| Crystal | Symmetry | Case | Method | Result | lab value |
|---|---|---|---|---|---|
| AlScLa$_{2}$O$_{6}$ | Pm | - | PBEsol | calculated band gap E$_{g}$ 3.84 eV | - |
| Cd$_{2}$CaAs$_{2}$ | P$\bar{3}$m1 | - | PBEsol | V/N 23.5 Å3/atom | volume = 23.99 Å³/atom (diffraction) |
| NbTa$_{3}$N$_{4}$O$_{4}$ | Cm | -1% biaxial strain in the (100) plane | r2SCAN | V/N 13.4 Å3/atom | - |
| Ta2Si4CGe5 | P3m1 | - | revPBE | calculated band gap E$_{g}$ 0.00 eV | - |
| TiHfPb$_{2}$O$_{6}$ | Pmm2 | - | PBE | V/N 14.0 Å3/atom | - |
| LaSrRbTeO$_{6}$ | F$\bar{4}$3m | at 3 GPa | PBE | a 8.552 Å; mass per unit volume 5.689 g/cm3; average nearest-neighbor distance 2.201 Å; shortest Sr nearest-neighbour distance 3.030 Å; longest Sr–X distance (X = first-shell neighbor) 3.030 Å; ΔV/V -2.454 % | - |
| VWO5 | Pmn21 | no spin | r2SCAN | calculated band gap E$_{g}$ 0.00 eV | - |
| ordered ZnS$_{0.5}$Se$_{0.5}$ | P$\bar{4}$m2 | - | PBEsol | V/N 20.7 Å3/atom | - |